Within DFT (LDA), PdAs2 (space group C2/c) is found to have a lattice constant a of 6.935 Å, a lattice constant b of 6.175 Å, a lattice constant c of 6.172 Å, a density of 7.500 g/cm³, a mean distance to the nearest neighbour of 2.413 Å and a β of the conventional cell of 120.8 °. In experiments on PdAs2 (pyrite, Pa-3), the density is 7.93 g/cm³ (single crystal, calculated from the measured unit cell). Within Stillinger-Weber (force field), ordered Hg0.5Zn0.5S0.5Se0.5 (space group P3m1) is found to have a volume of 23.9 Å³ per atom. Within DFT-PBE, Sc2InY3Al6N12 (space group P31m) is found to have a mean electron effective mass of 0.28 electron masses. Within HSE06@PBE, the (100) facet of stishovite (SiO2) (10.6-Å-thick slab) is found to have an ionization potential of 9.98 eV. In the lab, SiO2 (amorphous) shows an ionisation energy of 9.4 eV. A neutral silver vacancy in Ti2Ag (space group I4/mmm) (simulation box of 27 atoms) was studied in DFT-PBE, where its mean outward shift of the defect site's first shell of neighbours equals -0.017 Å and its largest shift of a host atom equals 0.038 Å. Within HSE06@PBE, phosphorus incorporated on the nitrogen sublattice (site 3 of 6) in Ga2AlN3 (space group Cm) (site fraction 1/18) is found to have a calculated widest gap near the Fermi level of 2.997 eV and a calculated gap between filled and empty levels of 2.997 eV. As measured, Ga2AlN3 (alloy, P63mc) has a band gap of 4.09 eV (film, photoluminescence peak). Within DFT-PBE, a (001)-oriented β-FeB surface (4.0-Å-thick slab) is found to have a work function of 4.74 eV. Measurements on FeB (Pnma) find a work function of 3.6 eV. Ga3Nb3N8 (space group P-6) was studied in DFT-PBE (remark: doubtful), where its calculated gap between filled and empty levels equals 0.564 eV. a (110)-oriented zinc-blende GaSb surface (4.3-Å-thick slab) was studied in PET-OMat-S (machine-learned potential), where its surface energy equals 0.38 J/m². a (001)-oriented CuS surface (space group Cmcm) (13.2-Å-thick slab) was studied in DFT-PBE, where its work function equals 3.02 eV. a (010)-oriented Cu2SnS3 surface (space group Cc) (11.6-Å-thick slab) was studied in PBE+D3(BJ) (remark: doubtful: the cells may differ in a second way, such as a distortion that only some of them made, so their differences needn't come from the stated change), where its work function equals 4.86 eV. Within RPBE, a neutral aluminum vacancy in Mg2AlNbO6 (space group R3) (40-atom cell, μ_i = μ_i(pure element)) (remark: doubtful: it includes the strain energy of another functional's geometry) is found to have a formation energy of 10.86 eV. MgGeO3 (space group Cm) was studied in DFT-PBEsol, where its calculated band gap equals 0.26 eV. In the lab, MgGeO3 (Pbca) shows an optical gap of 5.68 eV (polycrystal, 295 K, diffuse reflectance). Within MACE-MPA-0 (machine-learned potential), a neutral aluminum vacancy (site 2 of 4) in ordered In0.5Al0.5P (space group R3m) (48-atom cell, μ_i = μ_i(pure element)) is found to have a formation energy of 3.79 eV. Ba2TiPbO6 (space group Fm-3m) was studied in DFT-HSE06, where its calculated widest gap near the Fermi level equals 2.896 eV and its calculated gap between filled and empty levels equals 2.896 eV. TiCrTa2O8 (space group Imm2) was studied in DFT-HSE06, where its net magnetic moment equals 0.33 μB per atom.